Computed values

[MACE-MPA-0 (machine-learned potential)] Ta2NbCN2 in Pm, +2.25% uniaxial strain along [010]: volume = 11.8 Å^3/atom
[SevenNet-l3i5+D3(BJ) (machine-learned potential)] Ba3HfTi2O9 in P4mm (remark: doubtful): volume = 13.5 Å^3/atom
[PBE+U] Na₂Co₂SeO₆ in C2/m, no. 12: volume = 11.7 Å^3/atom
[MS2] ordered In₀.₅Al₀.₅P in P4̄m2, no. 115: volume = 22.9 Å^3/atom
[GGA-PBEsol] antiperovskite Mn₃GaC: volume = 10.7 Å^3/atom [experimental value: volume 11.83 Å³/atom (diffraction)]
[GFN1-xTB (tight binding)] Ga3AlO6 in Cm, -1.6% uniaxial strain along [010]: volume = 11.0 Å^3/atom
[GGA-PBEsol] Mn3Fe3Ge2 in P-6m2, -4.5% uniaxial strain along [0001]: volume = 11.3 Å^3/atom
[GGA-PBEsol] CuZr in Pm3̄m, no. 221: volume = 16.8 Å^3/atom
[GGA-PBEsol] cubic K₂SnBr₆, (001) biaxial strain, ε = +0.75%: volume = 32.5 Å^3/atom
[GGA-PBE] W₂AuAl₅ in P4/mmm, no. 123, at 10 GPa: volume = 14.8 Å^3/atom
[PET-MAD-S 1.6 (machine-learned potential)] 4H-SiC in P6₃mc, no. 186: volume = 10.4 Å^3/atom [experimental value: SiC (24-layer polytype, R3m): volume 10.37 Å³/atom (diffraction)]
[PW91] Pt₃Cu in Pmmm, no. 47, at 10 GPa: volume = 14.2 Å^3/atom
[LDA] Ni2GeSi in P21/m, -1% biaxial strain in the (001) plane: volume = 11.9 Å^3/atom
[r²SCAN+rVV10] Li₂PdAu in Fm3̄m, no. 225: volume = 13.4 Å^3/atom
[MACE-MPA-0 (machine-learned potential)] CoCu in Cmmm, at 10 GPa: volume = 11.0 Å^3/atom
[SevenNet-0 (machine-learned potential)] FeOsBi₂I₂ in P2/m, no. 10, (100) biaxial strain, ε = +1.5%: volume = 27.1 Å^3/atom
[GGA-PBEsol] La₂MnNiO₆ in Fm3̄m, no. 225: volume = 11.1 Å^3/atom
[r²SCAN] CaCl2-type PtO₂: volume = 10.8 Å^3/atom
[PET-OMat-S (machine-learned potential)] LaAlO₃ in Imma, no. 74, (001) biaxial strain, ε = -1%: volume = 11.0 Å^3/atom [experimental value: unstrained LaAlO3 (Pm-3m): volume 11.11 Å³/atom (diffraction)]
[r²SCAN] LaTiTaNbO₈ in P2, no. 3: volume = 12.7 Å^3/atom
[PET-MAD-S 1.6 (machine-learned potential)] NaMgP in P63mc, +2.25% biaxial strain in the (0001) plane: volume = 25.9 Å^3/atom
[GGA-PBE] Lu3ZrSe4 in Pm-3m: volume = 22.0 Å^3/atom
[optB88-vdW] ordered Cu₃Sn₀.₅Si₀.₅ in Pmm2, no. 25: volume = 14.0 Å^3/atom
[PET-OMat-S (machine-learned potential)] ordered Sn₀.₂₅Si₀.₇₅O₂ in C2/m, no. 12: volume = 9.1 Å^3/atom